r²SCAN+D3(BJ)-ATM run on triclinic C₁₀H₂CuF₁₂O₄ (P1̄), P = 4 GPa finished: V/N = 10 Å3/atom; vs measured: C10H2CuF12O4 (P-1) at ambient pressure: volume = 12.02 Å³/atom (100 K, diffraction)